With MS2, we obtain for ilmenite ZnSnO$_3$ a calculated energy gap of 1.71 eV. In experiments on it, the optical gap is 3.7 eV (at an unstated temperature, by optical absorption).
Calculations on HfMn2Pt9 in P4/mmm with PET-OMat-S (machine-learned potential) yield an elastic constant C$_{44}$ of 106.1 GPa and a ν (Hill average) of 0.320.
Calculations on the intermetallic Ni$_2$InGa$_2$ (10$\bar{1}$0) surface in P$\bar{3}$m1 (11.0 Å thick layer) with PBEsol yield a calculated energy gap of 0.00 eV.
Calculations on Ni4TiSi3 in Cmm2 with HSE03 yield a calculated energy gap of 0.00 eV.
Calculations on Al$_2$As$_6$B$_2$GaIn in Pm with TM yield a calculated energy gap of 0.19 eV.
Calculations on vanadium substituting for hafnium in CaY$_2$HfAs$_4$ (calcium yttrium hafnium arsenide) in P2/m (1 of 4 replaced) with r²SCAN yield a substitution energy E$_{sub}$ of 2.48 eV.
With optB86b-vdW, we obtain for a 2D sheet of Bi$_3$S$_4$ (bismuth sulfide) in R$\bar{3}$m (thickness of 2 layers) (remark: doubtful) a vacuum work function of 4.96 eV.
With HSE06, we obtain for the intermetallic NbNi (110) surface in P4/mmm (13.4 Å thick layer) a density of states N(E) averaged over approximately E$_F$ ± 0.2 eV of 0.713 states/eV per atom.